DFT results

[r²SCAN] orthorhombic Y2WN4 in Pnma: calculated lowest direct bandgap = 2.66 eV
[r2SCAN+U] monoclinic NaVO3 (sodium trioxovanadate(V)) in Pm: calculated lowest direct bandgap = 2.32 eV; vs observed: NaVO3 (C2/c): band gap 3.1 eV (powder, 295 K, diffuse reflectance)
[r2SCANh] BiCuSn3Te5 in P3m1: calculated lowest direct bandgap = 0.43 eV, density = 6.74 g/cm³, E_compound − E_competing phases = 26 meV atom⁻¹
[HSE06] monoclinic InSiSe3 in C2/m: calculated lowest direct bandgap = 2.73 eV
[HSE06] trigonal SrO2 (strontium peroxide) in P3121: calculated lowest direct bandgap = 5.42 eV
[HSE06] rhombohedral MgGe3Se6 in R3: calculated lowest direct bandgap = 1.10 eV
[HSE06] TlSbTe2 in R-3m: calculated lowest direct bandgap = 0.33 eV, calculated energy gap including spin-orbit interaction = 0.00 eV
[r2SCANh] monoclinic CdInGeSb3 in P21: calculated lowest direct bandgap = 1.12 eV, calculated energy gap including spin-orbit interaction = 1.06 eV, density = 5.45 g/cm³, E_compound − E_competing phases = 78 meV atom⁻¹
[HSE06] Cu2ZnTiTe4 in P-42m: calculated lowest direct bandgap = 2.03 eV, density = 5.52 g/cm³, E_compound − E_competing phases = -9 meV atom⁻¹
[r2SCAN+U] orthorhombic La3VO6 in Cmc21: calculated lowest direct bandgap = 1.38 eV
[HSE06] LiNbO3-type MgTiO3 in R3c: calculated lowest direct bandgap = 5.31 eV; vs observed: MgTiO3 (R-3): band gap 3.7 eV (298 K)
[HSE06] trigonal NaPrGeTeS2 in P3m1 (remark: 4f levels left out): calculated lowest direct bandgap = 2.35 eV, calculated energy gap including spin-orbit interaction = 1.58 eV